Computed values

Q: What does vdW-DF-cx give for orthorhombic yttrium orthoferrite?
A: The lattice parameter a is 5.619 angstrom, the lattice constant b is 7.530 angstrom and the c-axis length is 5.228 angstrom.
In the lab, it shows a = 5.594, b = 7.612, c = 5.281 Å (orthorhombic perovskite, powder, 300 K, Pnma setting, XRD Rietveld refinement, on the paper's own axes).

Task: estimate the GGA-PBEsol result for Nb2CAs MAX phase.
Answer: compression modulus 223 GPa
Measurements on it find a bulk modulus of 224 GPa (295 K, synchrotron X-ray diffraction in a diamond anvil cell to 41 GPa).

Task: estimate the HSE06 hybrid DFT result for columbite-type magnesium niobate (remark: of the electrons alone, at long wavelengths).
Answer: refractive index n 2.06 and refractive index anisotropy (Δn) 0.168

Q: What does HSE06+D3 give for NaSb in P21/c?
A: The lattice parameter a is 6.567 angstrom, the lattice constant b is 6.152 angstrom, the c-axis length is 12.001 angstrom and the lattice parameter β is 117.47 deg.
Experiment gives it a = 6.8, b = 6.34, c = 12.48 Å (experimental cell quoted from Crystal Structures 1, on the paper's own axes).

Q: What does r2SCAN meta-GGA give for chromium gallium carbide in P63/mmc?
A: The μ_spin(Cr) is 1.84 μB.

Task: estimate the optB88-vdW result for chromium germanium carbide MAX phase.
Answer: ΔHf -0.09 eV/atom

Task: estimate the vdW-DF-cx result for gadolinium dicarbide in I4/mmm.
Answer: lattice parameter a 3.686 angstrom and c-axis length 6.237 angstrom
In the lab, GdC2 (I4/mmm) shows a = 3.718, c = 6.275 Å (diffraction).

Task: estimate the vdW-DF-cx result for MgO in Fm-3m.
Answer: elastic stiffness constant C33 287 GPa, elastic stiffness constant C44 145 GPa and elastic stiffness constant C66 145 GPa
In the lab, it shows a C44 of 156.13 GPa (single crystal, 298 K).

Task: estimate the rev-vdW-DF2 result for dicobalt boride in I4/mcm.
Answer: V/N 8.6 A^3/atom
In the lab, Co2B (I4/mcm) shows a volume of 8.85 Å³/atom (diffraction).

Q: What does HSEsol give for La4FeSb2S10 in Pbcm?
A: The theoretical smallest direct gap is 1.92 eV.

Task: estimate the GGA-PBE result for beta-gallium(III) selenide in Cc.
Answer: V/N 26.2 A^3/atom
As measured, Ga2Se3 (Cc) has a volume of 24.56 Å³/atom (diffraction).

Task: estimate the GGA-PBE result for C14 CaMg2.
Answer: lattice parameter a 6.237 angstrom and c-axis length 10.084 angstrom
As measured, it has a = 6.239, c = 10.146 Å (hexagonal).

Task: estimate the vdW-DF3-opt2 result for α-bismuth triborate.
Answer: theoretical smallest direct gap 4.10 eV

Q: What does GGA-PBE give for boron nitride in F-43m (remark: without LO-TO splitting)?
A: The highest phonon wavenumber at q = 0 (without LO–TO splitting) is 1027 1/cm.
When it is measured, the highest zone-centre phonon is 1056 cm⁻¹ (zinc blende (cubic), Raman scattering).

Q: What does rVV10 give for C15 ZrFe2 in Fd-3m?
A: The compression modulus is 156 GPa.
Experimentally, ZrFe2 (Fd-3m) has a bulk modulus of 148.2 GPa (C15, 0.9% porosity, ultrasonic velocities).

Task: estimate the BLYP result for chalcopyrite CdGeAs2 in I-42d.
Answer: lattice parameter a 6.171 angstrom and c-axis length 11.775 angstrom
As measured, it has a = 5.943, c = 11.217 Å (tetragonal).

Q: What does r2SCAN meta-GGA give for melilite-type Ca2ZnSi2O7?
A: The lattice parameter a is 7.810 angstrom and the c-axis length is 4.992 angstrom.
In the lab, Ca2ZnSi2O7 (P-421m) shows a = 7.87, c = 5.01 Å (melilite, 298 K, X-ray diffraction).

Task: estimate the r2SCAN+D4 result for calciotantite (CaTa4O11).
Answer: V/N 12.8 A^3/atom
Experimentally, CaTa4O11 (P6322) has a volume of 12.84 Å³/atom (diffraction).

Task: estimate the DFT-LDA result for pyrochlore yttrium dititanate.
Answer: rigidity modulus μ of the isotropic aggregate 113 GPa, isotropic Young's modulus 288 GPa, isotropic Poisson's ratio 0.276, elastic stiffness constant C11 372 GPa, elastic stiffness constant C12 135 GPa and elastic stiffness constant C13 135 GPa
As measured, it has a C11 of 329.5 GPa (single crystal, resonant ultrasound spectroscopy).

Q: What does r2SCAN0 give for AlSb in F-43m?
A: The elastic stiffness constant C33 is 92.7 GPa, the elastic stiffness constant C44 is 44.5 GPa and the elastic stiffness constant C66 is 44.5 GPa.
Measurements on AlSb (F-43m) find a C44 of 41.5 GPa (300 K).

Task: estimate the optB88-vdW result for rhombohedral titanium trifluoride.
Answer: net magnetization 0.25 μB per atom

Task: estimate the HSEsol result for cadmium ferrite (CdFe2O4).
Answer: lattice parameter a 8.635 angstrom
Measurements on CdFe2O4 (Fd-3m) find a = 8.684 Å (spinel).

Q: What does AFQMC give for indium(III) bromide in C2/m (cell and ions relaxed in r2SCAN+rVV10)?
A: The cohesive energy is 2.73 eV/atom.
When InBr3 (C2/m) is measured, the cohesive energy is 2.59 eV per atom (heats of formation).

Q: What does OFR2 give for rhombohedral Sb in R-3m?
A: The elastic stiffness constant C33 is 53.3 GPa, the elastic stiffness constant C44 is 38.7 GPa and the elastic stiffness constant C66 is 38.3 GPa.
In experiments on it, the C33 is 44.9 GPa (α-As type), the C44 is 39.5 GPa (α-As type) and the C66 is 34.2 GPa (single crystal, 298 K).

Q: What does optB88-vdW give for alpha-quartz-type GaAsO4 in P3121?
A: The ΔHf is -1.59 eV/atom.
When it is measured, the formation enthalpy is -240.6 kcal/mol (298 K).

Task: estimate the r2SCAN+D3 result for zinc blende ZnS in F-43m.
Answer: vL 5.55 km s⁻¹, transverse acoustic velocity 2.92 km s⁻¹ and Debye temperature θD 358 K
In experiments on it, the longitudinal speed of sound is 5.36 km/s (sphalerite), the transverse speed of sound is 2.56 km/s (sphalerite, mean value for mineral) and the Debye temperature is 350 K (zinc blende, from elastic constants).

Task: estimate the DFT-LDA result for lead chlorophosphate in P63/m.
Answer: lattice parameter a 9.838 angstrom and c-axis length 7.188 angstrom
As measured, it has a = 9.99, c = 7.34 Å (apatite).

Task: estimate the GGA-PBE result for sodium hexafluoroaluminate in P21/c.
Answer: ΔHf -3.12 eV/atom
Experimentally, Na3AlF6 (P21/c) has a formation enthalpy of -3305.4 kJ/mol (298 K).

Task: estimate the HSE06+D3 result for Ta5Ge3 in I4/mcm.
Answer: ΔHf -0.59 eV/atom

Task: estimate the r2SCAN+rVV10 result for Pb3(B3O7)(NO3) in Pnma.
Answer: V/N 13.2 A^3/atom
Experimentally, it has a volume of 13.46 Å³/atom (293 K, diffraction).

Task: estimate the MS2 result for cubic Laves phase LuAl2.
Answer: V/N 18.9 A^3/atom

Task: estimate the AM05 result for cubic europium(II) fluoride.
Answer: elastic stiffness constant C33 115 GPa, elastic stiffness constant C44 28.7 GPa and elastic stiffness constant C66 28.7 GPa
Experimentally, EuF2 (Fm-3m) has a C44 of 31.7 GPa (fluorite, single crystal, 77 K, ultrasonic).